First-principles data

compound & symmetry & system & functional & result & measured \\
\hline
Ge$_{2}$Sc$_{2}$Te$_{5}$ & R3m, rhombohedral & at 1.5 GPa & rev-vdW-DF2 & unit cell dimension a 4.042 Å; c 52.65 Å; volumetric mass density 5.838 g cm⁻³; avg. NN distance r$_{NN}$ 2.826 Å; shortest center-to-vertex distance in the Te coordination polyhedron 2.769 Å; maximum first-shell Te–neighbour separation r$_{max}$ 2.990 Å & - \\
HfWO$_{5}$ & Pm, monoclinic & - & PBEsol & formation energy per atom -2.68 eV/atom & - \\
B2 cobalt monoaluminide & Pm$\bar{3}$m, cubic & - & PET-OMat-S (machine-learned potential) & bulk modulus B 176 GPa & bulk modulus 162 GPa \\
Li$_{2}$CoTiO$_{4}$ & P$\bar{1}$, triclinic & - & HSE06 & calculated E$_{g}$ 2.73 eV & - \\